DFT results

PET-OMAD-S+D3(BJ) (machine-learned potential) predicts that fluorite-type SrCl2 (space group Fm-3m) has a polycrystalline shear modulus in the Voigt-Reuss-Hill approximation of 16.23 GPa, a Young's modulus (Voigt–Reuss–Hill average) of 43.12 GPa, an elastic stiffness c11 of 78.83 GPa, an elastic stiffness c12 of 23.51 GPa, an elastic stiffness c44 of 11.18 GPa and a Voigt-Reuss-Hill Poisson ratio ν_VRH of 0.329. Measurements on it find a shear modulus of 16.1 GPa (fluorite), a C11 of 70.2 GPa (195 K, ultrasonic pulse echo), a C12 of 17.3 GPa (195 K, ultrasonic pulse echo), a C44 of 9.72 GPa (195 K, ultrasonic pulse echo) and a Poisson's ratio of 0.313 (fluorite, single crystal, 300 K, isotropic Hill average from single-crystal elastic constants, ultrasonic pulse).
PET-OMat-S (machine-learned potential) predicts that AgCuTi (space group P3m1) has a polycrystalline shear modulus in the Voigt-Reuss-Hill approximation of 32.34 GPa, a Young's modulus (Voigt–Reuss–Hill average) of 87.94 GPa, an elastic stiffness c11 of 151.8 GPa, an elastic stiffness c12 of 88.44 GPa, an elastic stiffness c13 of 67.07 GPa and an elastic stiffness c33 of 190.7 GPa.